Computed values

PBE0 gives AlB2-type TiB2 (P6/mmm) a lattice constant a of 3.012 Å and a lattice constant c of 3.200 Å. In experiments on it, a = 3.029, c = 3.229 Å (powder, 300 K, X-ray diffraction). r2SCAN+rVV10 gives InKSe₂ (#15) a lattice constant a of 11.438 Å, a lattice constant b of 11.441 Å, a lattice constant c of 15.463 Å and a cell angle β of 98.70 degrees. PBEsol predicts that Be4B (P4/nmm) has a lattice constant a of 3.337 Å and a lattice constant c of 6.978 Å. In experiments on it, a = 3.369, c = 7.05 Å (diffraction). vdW-DF3-opt2 predicts that GeK₄P₄S₁₂ (#15) has a lattice constant a of 11.861 Å, a lattice constant b of 7.712 Å, a lattice constant c of 23.171 Å and a cell angle β of 99.41 degrees. rev-vdW-DF2 gives 2H-MoSe2 (P63/mmc) a lattice constant a of 3.302 Å and a lattice constant c of 13.031 Å. In the lab, MoSe2 (P63/mmc) shows a = 3.292, c = 12.936 Å (X-ray diffraction). r2SCAN+rVV10 predicts that orthorhombic CaCl2 (Pnnm) has a lattice constant a of 6.160 Å, a lattice constant b of 6.463 Å and a lattice constant c of 4.124 Å. In experiments on it, a = 6.261, b = 6.429, c = 4.167 Å (298 K, X-ray powder diffraction, on the paper's own axes). LDA predicts that cadmium tin diphosphide chalcopyrite has a lattice constant a of 5.828 Å and a lattice constant c of 11.478 Å. Experimentally, it has a = 5.9, c = 11.52 Å. HSE06 predicts that GeNa₂S₄Sr (#161) has a lattice constant a of 23.770 Å and a lattice constant c of 6.962 Å. In the lab, GeNa2S4Sr (R3c) shows a = 23.543, c = 6.946 Å (296 K, diffraction).